r2SCAN+U gives Ra$_{2}$CrF$_{6}$ in I4/mmm a volume per atom of 16.4 Å³ per atom.
DFT-r2SCAN predicts that Ni$_{3}$PdTe$_{4}$ in P-3m1 has a volume per atom of 19.1 Å³ per atom.
r2SCAN+rVV10 gives Rb2ThI4Cl2 in I4/mmm, no. 139 a volume per atom of 41.2 Å³ per atom.
r2SCAN+rVV10 gives TiMnRh$_{4}$Al$_{2}$ in P4/mmm a volume per atom of 13.7 Å³ per atom.
r2SCAN+rVV10 gives BaNi$_{6}$C$_{2}$ in Fd-3m a volume per atom of 13.3 Å³ per atom.
vdW-DF-cx predicts that ZnPtO$_{3}$ in R-3 has a volume per atom of 10.8 Å³ per atom.
r2SCAN+rVV10 predicts that ordered Cs$_{0.5}$Rb$_{0.5}$H in R-3m has a volume per atom of 28.6 Å³ per atom.
DFT-r2SCAN predicts that Na$_{3}$CoO$_{4}$ in P-1 has a volume per atom of 10.8 Å³ per atom.
r2SCAN+rVV10 gives SrZn$_{2}$N$_{2}$ in P-3m1 a volume per atom of 13.3 Å³ per atom.
Experimentally, TlSbS2 (P-1) has a volume of 26.66 Å³/atom (diffraction). DFT-r2SCAN gives TlSbS$_{2}$ in P2$_{1}$/c a volume per atom of 27.3 Å³ per atom.
DFT-HSE06 gives YCuTe$_{2}$ in P3m1 a volume per atom of 28.6 Å³ per atom.
r2SCAN+rVV10 predicts that CsRbPa$_{2}$S$_{6}$ in Fm-3m has a volume per atom of 29.0 Å³ per atom.